DFT results

Q: What does r2SCAN give for Ba₃Ga₂Ge₂ (space group #71)?
A: The magnetic moment is 0.00 μB/atom.

Task: estimate the r2SCAN result for cubic Dy₂O₃.
Answer: bulk modulus B 156 GPa
Experiment gives it a bulk modulus of 150.6 GPa (polycrystal, sonic resonance).

Q: What does r2SCAN with the gap of HSE06, with independent particles give for Sb₃Se₆Y (space group #14) (gap: HSE06, wavelength: 1310, height: 262)?
A: The maximum refractive index over all polarization directions at a wavelength of 1310 nm is 3.29.

Q: What does r2SCAN+U give for Ba₁₀HgO₂₄PtV₆ (space group #143)?
A: The computed minimum direct band gap is 1.83 eV.

Q: What does PBEsol give for C₃CrSc₂ (space group #194) (remark: the magnetic order is undecided)?
A: The largest site-resolved magnetic moment is 0.56 Bohr magnetons, the net magnetization is 0.00 T, the modulus of the electron spin polarization P(EF) is 0.00 % and the ferromagnetic stabilization energy relative to the lowest competing magnetic order is -3 meV per magnetic atom.

Q: What does r2SCAN+rVV10 give for the (001) facet of InS₃Sb (space group #62)?
A: The specific surface energy is 0.21 J m⁻².

Task: estimate the r2SCAN+rVV10 result for the (101̄4) facet of AsPSrTh (space group #160).
Answer: specific surface energy 0.79 J m⁻²

Q: What does strained cells' levels (r2SCAN, without spin-orbit coupling) give for GeI₂Sr₂ (space group #11) (temperature: 600, bands: hse06, carriers: electrons, doping: 19)?
A: The electron DP constant is 3.1 eV.